Computed values

MgCdO2 (I-42d) by GGA-PBEsol (remark: doubtful) → mean electronic relative permittivity 4.419, mean lattice thermal conductivity at 300 K 12.78 W/(m K), lattice thermal conductivity across the c axis at 300 K 12.97 W/(m K), lattice thermal conductivity along the c axis at 300 K 12.41 W/(m K), mean lattice thermal conductivity at 300 K with a single isotope of each element 13.31 W/(m K), long-wavelength refractive index (mean over directions) 2.102
Ga2MoWO8F2 (P-4m2) by GGA-PBEsol → mean electronic relative permittivity 3.447, long-wavelength refractive index (mean over directions) 1.857, birefringence (extraordinary less ordinary index) -0.148
LiCuAl2O4 (R-3m), 1/1 SL by GGA-PBEsol → mean electronic relative permittivity 4.280, long-wavelength refractive index (mean over directions) 2.069
Sn2OFI (Cmme) by SG4 → mean electronic relative permittivity 7.133, long-wavelength refractive index (mean over directions) 2.671
Cd3Mg2Se5 (R3m) by GGA-PBEsol (remark: doubtful) → mean electronic relative permittivity 6.432, long-wavelength refractive index (mean over directions) 2.536
In2O3 (R-3), strained +1.5% in shear between [11-20] and [1-100] by r2SCAN+D4 → mean electronic relative permittivity 4.253, long-wavelength refractive index (mean over directions) 2.062; vs measured: unstrained In2O3 (Ia-3): refractive index 2.1; unstrained In2O3 (bixbyite, Ia-3): electronic permittivity 4.6
Hf3N4 (C2/m), -1.5% biaxial strain in the (001) plane by r²SCAN (remark: doubtful) → mean electronic relative permittivity 8.675, long-wavelength refractive index (mean over directions) 2.945
AlScN2 (C2/m) by GGA-PBEsol (remark: doubtful) → mean electronic relative permittivity 8.255, long-wavelength refractive index (mean over directions) 2.873
CdZn3Te4 (Amm2) by r²SCAN → mean electronic relative permittivity 7.817, long-wavelength refractive index (mean over directions) 2.796
rock-salt CaO (Fm-3m), at 8 GPa by r²SCAN → mean electronic relative permittivity 3.556, long-wavelength refractive index (mean over directions) 1.886, birefringence (extraordinary less ordinary index) 0.000; vs measured: CaO (Fm-3m) at ambient pressure: refractive index 1.837 (at 600 nm); CaO (rocksalt, Fm-3m) at ambient pressure: electronic permittivity 3.33
Si3GeO8 (P1) by GGA-PBEsol → mean electronic relative permittivity 2.361, long-wavelength refractive index (mean over directions) 1.536
SrLa2Te2F4 (I4/mmm) by GGA-PBEsol (remark: doubtful) → mean electronic relative permittivity 6.741, long-wavelength refractive index (mean over directions) 2.596
Na2SnGeI6 (R3) by GGA-PBEsol (remark: doubtful) → mean electronic relative permittivity 6.971, long-wavelength refractive index (mean over directions) 2.640
Cs3NbO2S2 (Imm2) by r²SCAN → mean electronic relative permittivity 2.905, long-wavelength refractive index (mean over directions) 1.704
Li2RaPbSe4 (I-42m), fixed Li2RaGeSe4 cell by GGA-PBEsol (remark: doubtful) → mean electronic relative permittivity 7.766, long-wavelength refractive index (mean over directions) 2.787
NaLi2YP2 (P-3m1) by GGA-PBEsol (remark: doubtful) → mean electronic relative permittivity 10.90, long-wavelength refractive index (mean over directions) 3.301
Ag3VSSe3 (R3m) by GGA-PBEsol (remark: doubtful) → mean electronic relative permittivity 6.928, long-wavelength refractive index (mean over directions) 2.632
zinc-blende CdS (F-43m), +1.6% uniaxial strain along [111] by DFT-LDA (remark: doubtful) → mean electronic relative permittivity 6.644, long-wavelength refractive index (mean over directions) 2.578; vs measured: unstrained CdS (hawleyite, F-43m): refractive index 2.5 (at 589 nm); unstrained CdS (zincblende, F-43m): electronic permittivity 5.27
Si2N2O (Cc) by GGA-PBEsol → mean electronic relative permittivity 3.587, long-wavelength refractive index (mean over directions) 1.894; vs measured: Si2N2O (sinoite, Cmc21): refractive index 1.855 (at 589 nm, greatest principal value)
Mg2Cd2HgSe5 (Imm2) by GGA-PBEsol (remark: doubtful) → mean electronic relative permittivity 6.991, long-wavelength refractive index (mean over directions) 2.644
MgCu2HfTe4 (I-42m) by r²SCAN (remark: doubtful) → mean electronic relative permittivity 8.649, long-wavelength refractive index (mean over directions) 2.941
Ba2Sn3PbO6 (P1) by r²SCAN → mean electronic relative permittivity 5.263, long-wavelength refractive index (mean over directions) 2.294
YInGaAlN4 (Pm) by GGA-PBEsol → mean electronic relative permittivity 6.758, long-wavelength refractive index (mean over directions) 2.600
Ba2AlTaO6 (Fm-3m) by AM05 → mean electronic relative permittivity 4.683, long-wavelength refractive index (mean over directions) 2.164, birefringence (extraordinary less ordinary index) 0.000
CsLiAg2Br4 (I222) by GGA-PBEsol → mean electronic relative permittivity 3.659, long-wavelength refractive index (mean over directions) 1.913
Ga5AlN6 (Cmmm), biaxially strained by +1% in the (001) plane by GGA-PBEsol (remark: doubtful) → mean electronic relative permittivity 7.739, long-wavelength refractive index (mean over directions) 2.782
Zn4InGaO7 (P63/mmc), +1% uniaxial strain along [1-100] by r2SCAN+D3(BJ)-ATM → mean electronic relative permittivity 4.159, long-wavelength refractive index (mean over directions) 2.039
LaAgOSe (P4/nmm), +1% uniaxial strain along [001] by GGA-PBEsol (remark: doubtful) → mean electronic relative permittivity 7.886, long-wavelength refractive index (mean over directions) 2.808
Ca5B3O9F (Cm), +0.75% strain applied along the [010] axis by r2SCAN+D3(BJ) → mean electronic relative permittivity 2.784, long-wavelength refractive index (mean over directions) 1.669
BaSrScTaO6 (Cm) by HLE16 → mean electronic relative permittivity 4.514, long-wavelength refractive index (mean over directions) 2.125
InGaS2Te (Cc) by r2SCAN+D3(BJ) → mean electronic relative permittivity 5.639, long-wavelength refractive index (mean over directions) 2.375
SrNiTeO6 (P312), +3.6% biaxial strain in the (0001) plane, other dimensions held by GGA-PBEsol (remark: doubtful) → mean electronic relative permittivity 5.806, long-wavelength refractive index (mean over directions) 2.410